| Crystal | Symmetry | System | Theory | Remark | Result | measured |
|---|---|---|---|---|---|---|
| Al2Cu | P-3m1, no. 164 | (0001) surface, 6.2 Å thin film | DFT (LDA) | doubtful | DOS within ~0.2 eV of EF 0.401 states/eV per atom | - |
| ScInGa2Al4O12 | Pm | - | vdW-DF-cx | - | calculated band gap Eg 2.88 eV | - |
| NiAu | C2/m, no. 12 | - | vdW-DF-C09 | - | calculated band gap Eg 0.00 eV | - |
| double perovskite Sr2NiWO6 | I4/m, no. 87 | (1 0 0) surface, 5.6 Å thin film | DFT-PBE | not the ground state | largest on-site spin moment 1.400 μB | - |
| ordered Ba0.5Ca0.5ZrO3 | I-42m, no. 121 | - | DFT-PBEsol | - | average volume per atom 13.7 Å3/atom | - |
| Cd3SSe2 | P-3m1, no. 164 | Ga-on-Cd substitution (next to 6 Se), on 1 of 12 sublattice sites | DFT-PBEsol | - | DOS within ~0.4 eV of EF 0.110 states/eV per atom | - |
| LaTiGe2 | Cmcm, no. 63 | neutral La-on-Ti antisite defect, 32-atom cell, μi = μi(pure element) | DFT-PBEsol | - | defect formation energy 1.62 eV | - |
| rock-salt ZrN | - | (1 1 0) surface, 9.7 Å thin film | DFT-PBEsol | - | work function φ 2.82 eV | ZrN (Fm-3m): work function 3.9 eV |
| Si2CGe | P3m1, no. 156 | neutral vacant Ge site, 36-atom cell, μi = μi(pure element) | DFT-PBE | doubtful: it includes the strain energy of another functional's geometry | defect formation energy -2.01 eV | - |
| CoPd2Ni | P4/mmm, no. 123 | Cu-on-Co substitution, 12.5% Cu doping | DFT-PBE | - | DOS within ~0.4 eV of EF 1.363 states/eV per atom; spin polarization around the Fermi energy -70.93 %; M_tot per cell 25.55 μB; largest on-site spin moment 2.101 μB | - |
| Li2CaSi | P4/mmm | (110) surface, 7.5 Å film | PW91 | doubtful: it includes the strain energy of another functional's geometry | γ_surf 0.35 J m-2 | - |
| TiNbSi2 | Immm, no. 71 | (1 0 0) surface, 3.6 Å thin film | DFT-PBE | - | work function φ 3.61 eV | - |
| SiC7 | P-43m, no. 215 | - | DFT-PBE | - | average volume per atom 6.9 Å3/atom | - |
| ordered ZnS0.5Se0.5 | P6_3mc, no. 186 | - | PET-OMat-S+D3(BJ) (machine-learned potential) | - | heat of formation -0.75 eV/atom | - |
| ordered Cd0.5Zn0.5S0.75Se0.25 | P3m1, no. 156 | Hg-on-Zn substitution (site 1 of 2), on 1 of 8 sublattice sites | PBE+D3(BJ) | doubtful: it includes the strain energy of another functional's geometry | energy of substitution 1.21 eV | - |
| ordered Mg0.25Zn0.75S | Pmn2_1, no. 31 | (1 0 0) surface, 9.6 Å thin film | HSE06@PBE | - | calculated band gap Eg 3.94 eV | Mg0.25Zn0.75S (alloy, P63mc): band gap 3.95 eV (film, 300 K, optical transmission) |
| Mg2AsI | P3m1, no. 156 | (11-20) surface, 6.2 Å thin film | HSE06@PBE | - | valence band maximum below the vacuum level 5.28 eV | - |
| AlP | C2/m | - | DFT-PBE | - | lattice parameter a 6.728 Å; unit-cell parameter b 3.886 Å; cell length c 6.958 Å; D_calc 2.235 g/cc; average nearest-neighbor distance ⟨dNN⟩ 2.323 Å; P–neighbour distance averaged over the 4 closest atoms 2.364 Å | AlP (zincblende, F-43m): density 2.401 g/cm³ |
| ordered Mg0.5Cd0.5Ga2O4 | F-43m, no. 216 | - | DFT (LDA) | - | ΘD (elastic) 505.0 K | - |
| TiSiO4 | Pnc2 | V substituting for Ti, 1 in 4 | DFT (r2SCAN) | - | M_tot per cell 1 μB; largest on-site spin moment 0.989 μB | - |
| ordered Hf0.5Zr0.5NiSn | R3m, no. 160 | - | PET-OMat-S+D3(BJ) (machine-learned potential) | - | average volume per atom 18.5 Å3/atom | - |
| ZrSnS4 | P-3m1, no. 164 | Se-on-S substitution (site 2 of 4), on 1 of 24 sublattice sites | SevenNet-l3i5+D3(BJ) (machine-learned potential) | - | energy of substitution 0.29 eV | - |
| Mg3Al2O6 | R3m, no. 160 | Sb-on-Mg substitution (site 2 of 3), on 1 of 12 sublattice sites | DFT-PBE | doubtful: it includes the strain energy of another functional's geometry | energy of substitution 6.63 eV | - |
| TiVS4 | P2/m, no. 10 | 2D form, layer number N = 1 | PBE+D3(BJ) | - | heat of formation -1.06 eV/atom | - |
| Sc8YGaN10 | P2/m, no. 10 | - | hybrid DFT (HSE06) | doubtful: it includes the strain energy of another functional's geometry | ΔH_mix relative to Sc4GaN5 (R-3m) and Sc4YN5 (R-3m) 19.80 meV/atom | - |
| InAs | Imm2, no. 44 | neutral In-on-As antisite defect, As-rich chemical potentials, 32 atoms per supercell, biaxial ε∥ = +2.25% in (110) | PET-OMat-S (machine-learned potential) | - | defect formation energy 2.16 eV | - |
| Na5ClBr4 | I4/mmm | (100) surface, 4.2 Å film | DFT-PBE | - | average nearest-neighbor distance ⟨dNN⟩ 2.781 Å; z_max − z_min of the slab's atomic positions 2.525 Å; shortest interatomic distance 2.670 Å | - |
| K8Ta4Sb4O23N | P4mm, no. 99 | - | DFT-PBEsol | - | lattice parameter a 7.965 Å; cell length c 7.972 Å | - |
| enargite-type Cu3PS4 | - | neutral native P interstitial, 32-atom cell, μi = μi(pure element) | PBE+D3 | doubtful: it includes the strain energy of another functional's geometry | defect formation energy 1.77 eV | - |
| tetragonal AgGaS2 | - | (1 1 0) surface, 10.2 Å thin film | PET-OMat-S (machine-learned potential) | - | γ_surf 0.33 J m-2 | - |
| HfGeSi4N8 | P1 | - | DFT-PBE | doubtful | hole effective mass (harmonic mean over directions) 1.508 mₑ | - |
| GaAl2PAs2 | Imm2, no. 44 | (0 1 0) surface, 6.0 Å thin film | HSE06@PBE | - | electron affinity (EA) 4.65 eV | - |